crystal & space group & system & theory & remark & result & measured \\
\hline
rhombohedral Cd₂Hg₃Te₅ & R3m, #160 & - & Stillinger-Weber (force field) & - & shear modulus (Hill average) 16.51 GPa; Young's modulus (Hill average) 43.85 GPa; elastic constant C11 66.60 GPa; elastic constant C12 31.52 GPa; elastic constant C13 29.20 GPa; elastic constant C33 68.77 GPa & - \\
tetragonal Al₂TiV & I4/mmm, #139 & - & PBEsol & without LO-TO splitting & highest zone-center phonon frequency 340 cm⁻¹ & - \\
orthorhombic PtSi₂ & Pnnm, #58 & - & MACE-MPA-0 (machine-learned potential) & - & formation energy -0.48 eV per atom & - \\
Li2CaI4 & C2/m & - & r2SCAN & - & mean distance from the I site to its first shell of neighbours 2.864 Å & - \\
monoclinic diarsenic tritelluride & - & -1.5% uniaxial strain parallel to [001] & r2SCAN+D3(BJ)+SOC & - & volume 28.9 Å³ per atom & unstrained As2Te3 (C2/m): volume 28.35 Å³/atom (300 K, diffraction) \\
orthorhombic AlLa₂Pt & Amm2, #38 & - & PBEsol & - & formation energy -0.70 eV per atom & - \\
Ti3Se2 & I4/mmm & on the lattice of Hf3Se2 & HSE06 & - & calculated band gap 0.00 eV & - \\
CsAgS & P63/mmc & - & r2SCAN0 & - & calculated band gap 2.44 eV & - \\
monoclinic CdMg₂Se₄Zn & Cm, #8 & under biaxial strain of +2% in the (010) plane & PBEsol & - & lowest optical phonon at the zone centre (negative if imaginary) 44.16 cm⁻¹; mean electronic relative permittivity 6.010; long-wavelength refractive index (mean over directions) 2.452 & - \\
CoPt3 & Pm-3m & - & vdW-DF & - & density of states within about 0.2 eV of the Fermi level 1.519 states/eV per atom; mean Fermi velocity 2.684 10⁵ m/s; spin polarisation near the Fermi level -49.41 %; largest spin moment on one atom 2.030 μB & ordered moment 1.64 μB (L1_2 ordered, for Co, bulk, chemically ordered, polarized neutron scattering) \\
cubic inverse perovskite GeOSr₃ & - & with the lattice vectors of Sr₃SnO & PBEsol & without LO-TO splitting & highest zone-center phonon frequency 247 cm⁻¹ & - \\
rhombohedral barium metastannate & R3̄c, #167 & - & PBEsol & - & formation energy -2.30 eV per atom & - \\
trigonal Pt₃SSe₄Te & P3m1, #156 & under biaxial strain of +1% in the (0001) plane & HSEsol & - & calculated band gap 0.00 eV & - \\
monoclinic AlBN₂ & Pm, #6 & under biaxial strain of +2.4% in the (100) plane & r2SCAN+rVV10 & without LO-TO splitting & highest zone-center phonon frequency 1430 cm⁻¹ & - \\
orthorhombic Cd₃MgSeTe₃ & Amm2, #38 & - & GLLB-SC & - & mean electron effective mass 0.11 electron masses & - \\
orthorhombic TiZn₄Zr & Pmmm, #47 & - & PBEsol & - & bulk modulus 113 GPa & - \\
rhombohedral Cu₃S₃TaTe & R3m, #160 & +1.12% shear deformation between [0001] and [11̄00] & PET-MAD-S 1.6 (machine-learned potential) & without LO-TO splitting & highest zone-center phonon frequency 417 cm⁻¹ & - \\
NiAs-type ScTe & P63/mmc & +2% biaxial strain in the (11-20) plane, other dimensions held & HISS & - & density of states within about 0.2 eV of the Fermi level 0.473 states/eV per atom; mean Fermi velocity 4.933 10⁵ m/s; energy relative to the unstrained cell 10.58 meV/atom; mean in-plane stress, positive in tension 3.181 GPa & - \\
Hg2CdSTe2 & Cm & on the lattice of Hg2ZnSTe2 & HISS+SOC & - & calculated smallest direct gap 0.672 eV & - \\
hexagonal BiCuIn & P6₃mc, #186 & - & r2SCAN & - & formation energy 0.11 eV per atom & - \\
rhombohedral BiCsNa₂ & R3̄m, #166 & - & PET-MAD-S 1.6 (machine-learned potential) & - & lowest optical phonon at the zone centre (negative if imaginary) 38.92 cm⁻¹ & - \\
triclinic Al₂Ca₂Ga₂S₅Se₃ & P1, #1 & - & r2SCAN & - & hole mass (harmonic mean over directions) 1.250 m_e; highest zone-centre vibration of the computed cell 455.0 cm⁻¹; energy of mixing from CaGaAlS4 and CaGaAlSe4 in the Cmcm structure 0.226 meV/atom & - \\
tetragonal Bi₄KMg₄Rb₃ & I4mm, #107 & - & HSE06 & - & highest zone-centre vibration of the computed cell 247.2 cm⁻¹; energy of mixing from RbMgBi and KMgBi in the P4/nmm structure 1.269 meV/atom & - \\
cubic GaMg₃N & Pm3̄m, #221 & - & PBEsol & - & resistivity at 300 K 14.6 μΩ cm & - \\